First-principles data

CdZnSe2 [R3m], (11-20) surface, 6.2 Å film
functional: PBEsol+D3(BJ)
theoretical band gap: 1.85 eV
experiment: bulk CdZnSe2 (alloy, F-43m): band gap 2.1 eV (experimental value quoted from Adachi's 2009 compilation)

S<sub>8</sub>TaW<sub>3</sub>, two-dimensional crystal
functional: GGA-PBE
mean distance to the nearest neighbour: 2.428 Å
height between the outermost atoms: 3.126 Å
lattice constant a: 6.475 Å
mean distance from Ta to its 6 nearest neighbours: 2.457 Å
mean distance from W to its 6 nearest neighbours: 2.426 Å

orthorhombic As<sub>2</sub>Ga<sub>3</sub>P (100) surface [Imm2], 5.9 Å slab
functional: HSE06@PBE
theoretical band gap: 0.85 eV

alpha-PtO2 [P-3m1], sheet, 5 layers
functional: HSE06@PBE
theoretical band gap: 2.85 eV
experiment: PtO2 (P-3m1): band gap 1.8 eV (nanostructure, quoted from Jin et al.)

tetragonal Al<sub>2</sub>Ru (110) surface [I4/mmm], 4.4 Å slab
functional: GGA-PBEsol
mean distance to the nearest neighbour: 2.558 Å
distance between the film's outermost nuclei: 2.260 Å
shortest distance between two atoms: 2.558 Å

Ta2NbCN2 [Amm2], (010) surface, 9.1 Å film
functional: PET-OMAD-S (machine-learned potential)
surface energy: 3.23 J/m²

Cu2Sb-type AsMn<sub>2</sub> (001) surface, 12.6 Å slab
functional: r²SCAN
density of states within about 0.2 eV of the Fermi level: 0.575 states/eV per atom
spin polarisation near the Fermi level: -8.95 %
largest spin moment on one atom: 3.899 μB

Bi<sub>2</sub>GeTe<sub>4</sub>, Bi<sub>Te</sub><sup>0</sup> defect (6-fold site) in a sheet, in-plane strain ε<sub>xx</sub> = ε<sub>yy</sub> = +1%, 28 atoms per cell
functional: r²SCAN
work function: 5.08 eV